First-principles data

Task: estimate the HSE06 result for ordered Mg0.25Zn0.75O [Pmn21].
Answer: magnetic moment 0.00 μB per atom

Task: estimate the DD-RSH-CAM result for CsBa3CN5F4 [Cmme].
Answer: calculated band gap by DD-RSH-CAM 5.94 eV

Q: What does r²SCAN+rVV10 give for a V2HgO6(201) slab [C2/m]?
A: The semilocal ionisation energy is 7.60 eV and the semilocal electron affinity is 5.46 eV.

Task: estimate the r²SCAN+U+rVV10 result for orthorhombic CuGeO3.
Answer: volume 11.6 Å³ per atom
Experiment gives it a volume of 11.98 Å³/atom (diffraction).

Task: estimate the r²SCAN result for a Rh2BaP4(100) slab [Fddd].
Answer: surface energy 0.67 J/m²

Task: estimate the HSE06 result for V7Ti16PdO40 [P-1].
Answer: density 4.54 g/cm³ and energy above competing phases 67 meV/atom

Q: What does derived from HSE06, and from the study of a defect (r²SCAN, against HSE06's band edges) give for H at an interstitial site in TaLa3O7 [Pnma]?
A: The formation energy of H⁺ at hydrogen's donor level is 1.68 eV.

Q: What does r²SCAN give for W2ZrBa4O12 [R-3m]?
A: The volume is 15.0 Å³ per atom.

Q: What does r²SCAN give for Pd5AgAu3In [P4/nmm]?
A: The volume is 16.3 Å³ per atom.

Task: estimate the r²SCAN result for Pd2Zr3LiN [P4/mmm].
Answer: shear modulus 54 GPa and Young's modulus 144 GPa

Q: What does RPBE give for a Tl13Sb5O2(010) slab [P2/c] (remark: relaxed again to a b axis 20% longer than its try's)?
A: The adsorption energy of H by RPBE is 0.42 eV, the adsorption energy of OH by RPBE is 0.45 eV and the adsorption energy of H less that of OH by RPBE is -0.04 eV.

Task: estimate the r²SCAN result for TaVAuC [P-3m1].
Answer: magnetic moment 0.00 μB per atom

Q: What does the study of a defect in HSE06 (with r²SCAN+rVV10's lattice and size correction) give for B-site Si in BiAlB2O6 [C2]?
A: The dopant donor level below the conduction-band bottom, by HSE06 is 1.40 eV, the defect's acceptor level by HSE06, above the valence-band top is 4.25 eV and the defect's deepest level by HSE06, from the nearer band edge is 1.40 eV.

Task: estimate the r²SCAN result for a CuBiOS(101) slab [P4/nmm].
Answer: surface energy 0.54 J/m²

Task: estimate the r²SCAN result for BeB2ON2 [Cmc21].
Answer: calculated least direct gap 6.87 eV

Q: What does r²SCAN give for HfTa2C3 [P4/nmm]?
A: The shear modulus is 222 GPa and the Young's modulus is 535 GPa.